{"compound": "InGaAsP", "space_group": "Cc", "method": "WC", "remark": "doubtful: it includes the strain energy of another functional's geometry", "mixing energy relative to InGaP2 and InGaAs2 in the I-42d structure [meV per atom]": 3.080}
{"compound": "GaCuTi4N2", "space_group": "P-6m2", "method": "LDA", "density of states N(E) averaged over approximately EF ± 0.2 eV [states/eV per atom]": 0.612}
{"compound": "V2CdZnCu2O8", "space_group": "C2/m", "method": "LDA+U", "remark": "doubtful: it includes the strain energy of another functional's geometry", "mixing energy relative to CuCdVO4 and CuZnVO4 in the Cmcm structure [meV per atom]": 0.139}
{"compound": "Cs2SiCl4Br2", "space_group": "I4/mmm", "method": "PBEsol", "bulk modulus K [GPa]": 11}
{"compound": "Ta2SiGe3", "space_group": "P3m1", "method": "r2SCAN", "calculated E_gap [eV]": 0.00, "expt.": "TaGe1.5Si0.5 (alloy): band gap 0 eV (metallic, no gap)"}
{"compound": "Cr3Sr2As2O2", "space_group": "I-4m2", "system": "pressure: 8 GPa", "method": "HSE06", "volume per atom [Å³ per atom]": 15.6}
{"compound": "NiYB2", "space_group": "Amm2", "method": "r2SCAN", "density of states N(E) averaged over approximately EF ± 0.2 eV [states/eV per atom]": 0.568, "Fermi-surface average of vF [10⁵ m/s]": 2.842}
{"compound": "La2SrBaSe6", "space_group": "Cm", "method": "LDA", "remark": "doubtful: it includes the strain energy of another functional's geometry", "enthalpy of formation [eV/atom]": -1.68}
{"compound": "CaAg2S2", "space_group": "P-3m1", "method": "r²SCAN50", "calculated direct gap Eg,dir [eV]": 4.477}
{"compound": "Ir4FeGe3", "space_group": "P4/mmm", "method": "HSEsol", "total magnetic moment per atom [μ_B/atom]": 0.55}
{"compound": "Ti2CSi MAX phase", "method": "HISS", "calculated E_gap [eV]": 0.00}
{"compound": "ceria (CeO2)", "system": "biaxially strained by -4.5% in the (110) plane", "method": "HSE06+BSE", "remark": "doubtful", "Eb^exc of the direct-exciton ground state [eV]": 0.450, "spectral position of the lowest-energy bright exciton [eV]": 3.410, "index of refraction at 589 nm (excitons included)": 2.654, "expt.": "unstrained CeO2 (Fm-3m): refractive index 2.18 (at 550 nm)"}
{"compound": "CaYB4", "space_group": "P6/mmm", "method": "PBEsol", "ρ(300 K) [μΩ·cm]": 26.5}
{"compound": "Ga7P3As2Sb2", "space_group": "R3m", "method": "HSE06", "electron band mass [m_e]": 0.09}
{"compound": "Sr2CaZr3N6", "space_group": "C2/m", "method": "HSE03", "polycrystalline longitudinal elastic wave velocity vl [km/s]": 7.639, "vt (polycrystal) [km/s]": 4.633, "Debye temperature from elastic constants [K]": 631.5}
{"compound": "Fr2TlScCl6", "space_group": "Fm-3m", "method": "PET-MAD-S 1.6+D3(BJ) (machine-learned potential)", "enthalpy of formation [eV/atom]": -2.25}
{"compound": "magnesium oxide", "space_group": "P3m1", "system": "in the ZnO lattice", "method": "AM05", "calculated direct gap Eg,dir [eV]": 3.703, "expt.": "unstrained MgO (Fm-3m): band gap 7.8 eV"}
{"compound": "zinc molybdate", "space_group": "I41/a", "system": "pressure: 12 GPa", "method": "B1WC", "calculated E_gap [eV]": 2.67, "expt.": "ZnMoO4 (wolframite, P2/c) at ambient pressure: band gap 3.22 eV"}
{"compound": "ZnCo4Sc", "space_group": "F-43m", "system": "uniaxial strain ε = +3% along [111]", "method": "HSE06", "density of states N(E) averaged over approximately EF ± 0.2 eV [states/eV per atom]": 0.372, "DOS spin polarization near EF [%]": 16.47, "largest single-site spin moment (m_max) [μ_B]": 1.988, "strain energy per atom [meV per atom]": 5.445, "tension-positive uniaxial stress [GPa]": 4.205}
{"compound": "ZnHgSeS", "space_group": "Cc", "system": "uniaxial strain ε = +1.2% along [010]", "method": "MACE-MPA-0 (machine-learned potential)", "remark": "without LO-TO splitting", "ω_max(Γ) [cm⁻¹]": 268}
{"compound": "SrTiV2O8", "space_group": "P-3m1", "method": "r²SCAN0", "volume per atom [Å³ per atom]": 14.3}
{"compound": "VY2AsO8", "space_group": "I-4m2", "method": "PBEsol", "vt (polycrystal) [km/s]": 3.436, "Debye temperature from elastic constants [K]": 486.1}
{"compound": "Cr3N", "space_group": "P-6m2", "system": "on the lattice of Co3N", "method": "PET-OMat-S (machine-learned potential)", "lowest q = 0 optical phonon frequency ν_opt (minus sign if imaginary) [cm⁻¹]": -144.2}
{"compound": "Hf2ZrWN4", "space_group": "P3m1", "method": "r²SCAN+SOC", "volume per atom [Å³ per atom]": 11.3}